When a two-dimensional crystal of PbFCl-type CaHBr (layer count 3) is calculated with PBE+D3(BJ), the conduction band minimum below the vacuum level is 2.75 eV.
We ran PBEsol on a (11-20)-oriented ordered Sn0.25Si0.75 surface (R3m) (8.1 Å film with H-terminated surfaces) and found that its valence band maximum below the vacuum level is 4.65 eV.
Experiment gives Fe2O3 (γ) a saturation moment per atom of 0.46 μB (0 K). We ran PBE on Fe2O3 (R-3c) and found that its magnetic moment is 0.41 μ_B/atom.
When O substituting for N (site 7 of 8) in GeSi5N8 (Pm) (1 in 16) is calculated with r2SCAN, the energy of substitution is 1.43 eV.
We ran PBEsol on neutral antisite Sn on the Ge sublattice in Si3GeSn2 (P3m1) (24-atom simulation cell, with respect to the elemental phases) and found that its ΔE_f is 0.50 eV.
We ran HSE06 on the (001) surface of Si (C2/m) (11.1 Å film, hydrogen-capped) and found that its valence band maximum below the vacuum level is 5.43 eV.
When SnSi11 (Pmm2) is calculated with AM05, the V/N is 21.3 Å3/atom.
We ran PBEsol on a sheet of W2S3Se (Cm) (2 layers) (remark: doubtful) and found that its conduction band minimum below the vacuum level is 3.73 eV.
When a (001)-oriented γ-SnF2 surface (10.2 Å thick layer) is calculated with r2SCAN, the conduction band minimum below the vacuum level is 2.47 eV.
Experiment gives CdS (P63mc) an electron affinity of 4.5 eV (approximate value). When a (110)-oriented zinc-blende CdS surface (4.2 Å thick layer) is calculated with LDA, the conduction band minimum below the vacuum level is 3.76 eV.
When RuPt (P-6m2) is calculated with PET-OMat-S (machine-learned potential), the V/N is 14.7 Å3/atom.
We ran PBE on a (100)-oriented ordered Ba0.5Sr0.5F2 surface (Pmn2_1) (6.0 Å thick layer) and found that its valence band maximum below the vacuum level is 7.22 eV.
We ran PBEsol on a neutral O interstitial in normal spinel MgGa2O4 (28 atoms per supercell) and found that its theoretical max. energy gap near E_F is 2.399 eV and its theoretical E_gap (HOMO-LUMO) is 2.399 eV.
When a Bi substitutional on Ge in GeSi2 (P-3m1) (biaxially strained by +1% in the (0001) plane ({111} in cubic notation), substituted fraction 1/8) is calculated with LDA (remark: doubtful), the total magnetization of the cell is 0.000 μ_B and the largest single-site spin moment (m_max) is 0.000 μ_B.
We ran rev-vdW-DF2 on a sheet of SnGeSe2 (Pmc21) (4 layers) (remark: doubtful) and found that its valence band maximum below the vacuum level is 4.93 eV.
In the lab, GaAlO3 (alloy, R-3c) shows a band gap of 6.45 eV (film, XPS energy-loss onset). When a neutral Al vacancy in GaAlO3 (R32) (40-atom cell) is calculated with PBEsol, the theoretical max. energy gap near E_F is 3.801 eV and the theoretical E_gap (HOMO-LUMO) is 0.000 eV.